Calculated properties

Formula	Space group	System	Functional	Remark	Cell volume per atom [Å3/atom]	lab value
In$_{3}$AlSb$_{2}$As$_{2}$	R3m	-	r2SCAN	-	30.3	-
MgYIr$_{2}$Ga$_{2}$ intermetallic	P$\bar{3}$m1	-	PET-OMat-S (machine-learned potential)	-	17.9	-
Ta5Ge	Cmmm	-	r2SCAN	-	17.5	-
Mg$_{3}$Y intermetallic	Pm$\bar{3}$m	-	WC	-	24.8	-
Na$_{2}$Mg$_{2}$AsBi	P4mm	-	LDA	-	24.5	-
SnBr$_{4}$ (tin bromide)	I$\bar{4}$2m	-	PET-OMat-S+D3(BJ) (machine-learned potential)	-	36.8	SnBr4 (P21/c): volume = 38.96 Å³/atom (diffraction)
Li$_{2}$Al$_{2}$SSe$_{3}$	C2	-	MACE-MPA-0 (machine-learned potential)	-	22.8	-
CuAuAl$_{2}$S$_{4}$ (copper gold aluminum sulfide)	I$\bar{4}$	-	PBEsol	-	19.2	-
B$_{4}$Al$_{2}$N$_{3}$P$_{3}$	C222	-	MACE-MPA-0 (machine-learned potential)	doubtful: it relaxed to a cell whose proportions differ from the given one's by over 8%	10.6	-
Ta$_{3}$Nb$_{4}$ intermetallic	I4/mmm	biaxially strained by -2.4% in the (001) plane	PET-OMAD-S (machine-learned potential)	-	17.3	-
Sb$_{4}$Se$_{2}$S	R$\bar{3}$m	P = 1.5 GPa	HSE06+D3(BJ)	-	25.0	-
MgLaCuZn intermetallic	F$\bar{4}$3m	-	r2SCAN	-	21.1	-
ZrTaRu$_{2}$ intermetallic	P4/mmm	-	PBEsol	-	16.2	-
MnTiF$_{6}$ (manganese titanium fluoride)	R$\bar{3}$	-	r2SCAN	-	13.8	-
PdNb$_{2}$S$_{4}$TeSe	Cm	-	HSE06+D3(BJ)	-	19.4	-
SrZnGa4	P6/mmm	-	HSE06	-	21.1	-
Rh3Ag	Cmmm	-	LDA	-	13.9	-
Si5C	I-4m2	-	OFR2	-	16.4	-
ScSbSe$_{3}$	P2$_{1}$/m	-	r2SCAN	doubtful: this method may have relaxed the cell to another structure than the given one	28.6	-
Pt$_{4}$AgTiCu$_{4}$ intermetallic	Pmmm	biaxially strained by -4.5% in the (100) plane	HSE06	-	13.8	-
Nb$_{5}$Ru intermetallic	Cmmm	-	SG4	-	16.7	-
NaY$_{2}$AgSe$_{4}$ (sodium yttrium silver selenide)	P2/m	uniaxial strain ∥ [010]: -3%	HSE06	-	24.6	-
ZnSiN2	I-42d	-2% biaxial strain in the (110) plane	HSE06	-	10.0	-
Sc$_{2}$PBi	P6$_{3}$/mmc	biaxially strained by +0.5% in the (11$\bar{2}$0) plane	LDA	doubtful: it relaxed to a cell whose proportions differ from the given one's by over 8%	21.2	-